First-principles data

Pd₄Cu₃Ga₂, film with its surfaces parallel to the (101̄0) planes, about 7 Å thick (on the ordered crystal's own axes), with Mn for the outermost Cu / HISS (remark: doubtful) / electron spin polarization in an energy window around E_F: 4.82 %
galena (PbS) (Fm3̄m, cubic), Mo_Pb defect, 1 in 16 / HSE06 (remark: doubtful: the moment doesn't fit the electron count, so bands are partly filled on this k-mesh) / calculated widest DOS gap near the Fermi level E_F: 0.554 eV / calculated ε(lowest unoccupied) − ε(highest occupied): 0.000 eV / total spin moment per cell: 3 μ_B / largest single-site spin moment (m_max): 2.494 μ_B [experiment: undoped PbS (Fm-3m): band gap = 0.41 eV (powder, diffuse reflectance)]
monoclinic Hf₄NbC₂N₃ (C2/m, monoclinic), V_N× defect (next to 4 Hf and 2 Nb), 30-atom cell / HLE17 / mean density of states in a window of roughly ±0.4 eV centred on E_F: 0.333 states/eV per atom
tetragonal CaRu₂BSnSi (P4mm, tetragonal) / LDA / mean density of states in a window of roughly ±0.4 eV centred on E_F: 0.305 states/eV per atom / ΔH_mix relative to CaRu₂BSi₂ (P4/mmm) and CaRu₂BSn₂ (P4/mmm): -34.41 meV atom⁻¹
monoclinic ordered Sn₀.₂₅Si₀.₅Ge₀.₂₅Se₂ (C2, monoclinic) / BEEF-vdW / average volume per atom: 29.9 Å3/atom
LaPtGa₂, film with its surfaces parallel to the (001) planes, about 9 Å thick (on the ordered crystal's own axes), with Al for the outermost Ga / HSE06 / work function Φ: 3.97 eV
orthorhombic ordered W₀.₅Mo₀.₅S₀.₅Se₁.₅ (Pmc2₁, orthorhombic) / MACE-MPA-0+D3(BJ) (machine-learned potential) (remark: without LO-TO splitting) / maximum zone-center phonon frequency (no LO-TO splitting): 393 cm⁻¹
Mn₂Hg₅, film with its surfaces parallel to the (100) planes, about 10 Å thick, with Cd for the outermost Hg / PBEsol+DMFT / max. long-lived d moment (PM state): 3.727 μ_B / largest instantaneous d-shell magnetic moment: 3.796 μ_B
rhombohedral CaSnO₃ (R3̄, rhombohedral), Ga_Sn defect, 1 in 8 / LC-ωPBE (remark: doubtful: the run may have ended in a false, metastable or unconverged electronic or spin state) / calculated widest DOS gap near the Fermi level E_F: 6.201 eV / calculated ε(lowest unoccupied) − ε(highest occupied): 0.000 eV / largest single-site spin moment (m_max): 0.259 μ_B [experiment: undoped CaSnO3 (R-3): band gap = 4.4 eV (powder, optical absorption)]
HfTi2C2N (P3m1) / PET-OMat-S (machine-learned potential) / stiffness matrix element C44: 174.3 GPa / Voigt-Reuss-Hill Poisson ratio ν_VRH: 0.221 / longitudinal wave speed c_L in a polycrystal: 7.686 km/s / transverse acoustic velocity v_T in polycrystalline form: 4.600 km/s / θ_D from the mean sound velocity: 685.5 K
rutile HfO₂ / LAK (remark: doubtful: it includes the strain energy of another functional's geometry) / formation enthalpy: -3.94 eV/atom [experiment: HfO2 (phase not stated): formation enthalpy = -273.6 kcal/mol (298.15 K, combustion calorimetry)]
Hf6CN (P-31c) / PBEsol / bulk modulus B: 153 GPa